Compound  Space group  Case  observed  Method  Result
Lu₃Co₁₁B₄  P6/mmm, #191  -  -  DFT-r2SCAN  cell volume per atom 11 Å³/atom
KNa₃Li₁₂Si₄O₁₆  I4/m, #87  (001) face  -  DFT-r2SCAN  surface energy σ 0.8 J/m^2
MgZn2O3  Imm2  (010) surface, against: water  -  DFT-r2SCAN  ionization potential (semilocal DFT) 6.38 eV; electron affinity (semilocal DFT) 4.39 eV
Ti₂SnO₆  P4₂/mnm, #136  -  -  DFT-r2SCAN  cell volume per atom 11 Å³/atom
TiIr₂  Cmmm, #65  -  -  DFT-r2SCAN  shear modulus μ 141 GPa; modulus of elasticity 364 GPa
Ag₂CdGeS₄  Pna2₁, #33  -  -  DFT-HSE06  ΔE for the lowest-energy site swap of two unlike atoms 0.20 eV
Tl₂Cd₅Se₈  I4̄m2, #119  -  -  r2SCAN+rVV10  bulk modulus B 40 GPa
Hg₂CdSe₂S  Cmc2₁, #36  -  -  r2SCAN+rVV10  Wulff shape elongation 1.47; Wulff shape flatness 1.137; percentage of total facet area from the dominant form in the equilibrium morphology 30 %; mean surface energy of the equilibrium morphology 0.36 J/m^2; energy of formation of a 5 nm nanocrystal -0.309 eV per atom; degree of sphericity of the equilibrium crystal habit 0.90
tetrarooseveltite (bismuth arsenate)  -  -  volume = 12.58 Å³/atom (diffraction)  r2SCAN+rVV10  cell volume per atom 13 Å³/atom
lanthanum dititanate  Cmc2₁, #36  -  La2Ti2O7 (monoclinic perovskite, P21): band gap = 3.8 eV  DFT-HSE06  calculated electronic band gap 4.5 eV
Al2Te2Se  Cc  -  -  DFT-HSE06  calculated smallest direct gap 2.92 eV; calculated energy gap including spin-orbit interaction 2.69 eV
KSi₂N₃  Cmc2₁, #36  -  -  the study of doping limits (r2SCAN, against HSE06's band edges)  CBM energy minus n-type Fermi-level pinning energy 2.07 eV; VBM-referenced Fermi energy at the hole-doping limit -0.29 eV